Simulation summary

r²SCAN run on scandium aluminum gallium arsenide (ScAl2Ga3As6) (space group P31m, #157) finished: volume = 23.8 Å³ per atom
WC run on ScGa3O6 (space group R3) finished: volume = 10.3 Å³ per atom
GGA-PBE run on WC-type tantalum nitride finished: volume = 10.9 Å³ per atom [experiment: volume 10.78 Å³/atom (diffraction)]
PET-OMat-S (machine-learned potential) run on Co6Pd intermetallic (space group C2/m, #12) finished: volume = 11.6 Å³ per atom
MACE-MPA-0 (machine-learned potential) run on scandium copper phosphide (ScCuP2) (space group P4/nmm, #129) finished: volume = 15.0 Å³ per atom
LDA run on aluminum gallium phosphide (Al3Ga2P5) (space group I-4m2, #119) finished: volume = 19.9 Å³ per atom
PET-OMat-S+D3(BJ) (machine-learned potential) run on Cd2SSe (space group P-4m2, #115) finished: volume = 26.9 Å³ per atom
GGA-PBE run on strontium titanium tin oxide (Sr2TiSnO6) (space group I4/m, #87) finished: volume = 13.0 Å³ per atom
MACE-MPA-0 (machine-learned potential) run on NaLaTi2O6 (sodium lanthanum titanate) (space group Amm2, #38) finished: volume = 12.0 Å³ per atom
MACE-MPA-0 (machine-learned potential) run on GeC7 (space group P-43m, #215) finished: volume = 7.1 Å³ per atom
LDA run on LiAg intermetallic (space group R-3m, #166) finished: volume = 14.2 Å³ per atom [experiment: LiAg (Pm-3m): volume 15.90 Å³/atom (diffraction)]
GGA-PBEsol run on gallium aluminum nitride (GaAlN2) (space group P3m1, #156) finished: volume = 10.9 Å³ per atom